Simulation summary

Task: estimate the LDA result for Fe3Mn2(100) (#12) (10.4 Å thick film) (remark: doubtful).
Answer: mean distance to the nearest neighbour 2.301 Å, distance between the film's outermost nuclei 9.365 Å and shortest distance between two atoms 2.245 Å

Q: What does GGA-PBE give for C substituting for N in rock-salt ScN (Fm-3m) (1 in 16) (remark: doubtful: the moment doesn't fit the electron count, so bands are partly filled on this k-mesh)?
A: The theoretical gap between filled and empty levels is 0.000 eV.

Task: estimate the GGA-PBEsol result for Mo3TiCN(010) (#44) (8.5 Å thick film).
Answer: density of states within about 0.2 eV of the Fermi level 0.701 states/eV per atom

Q: What does GGA-PBEsol give for the (10-10) surface of wurtzite SiGe (P63mc) (6.8 Å film, hydrogen-capped) (remark: doubtful)?
A: The surface energy relative to the bulk and H2 molecules is 0.240 J/m².

Q: What does PET-MAD-S 1.6 (machine-learned potential) give for In3Ag7Au2 (#38)?
A: The volume is 18.9 Å³/atom.

Q: What does GGA-PBEsol give for Fe2MoB4(001) (#71) (12.5 Å thick film)?
A: The density of states within about 0.2 eV of the Fermi level is 0.511 states/eV per atom, the spin polarisation near the Fermi level is -47.68 % and the largest spin moment on one atom is 1.619 μB.

Task: estimate the PBE+D3 result for ZnHg2STe2(010) (#44) (4.4 Å thick film) (remark: doubtful: it includes the strain energy of another functional's geometry).
Answer: surface energy 0.30 J/m2

In the lab, bulk SnSe2 (P-3m1) shows a smallest direct gap of 1.62 eV (optical measurement).
Q: What does GGA-PBE give for the (110) surface of SnSe2 (I-42d) (22.3 Å film)?
A: The theoretical smallest direct gap is 1.078 eV.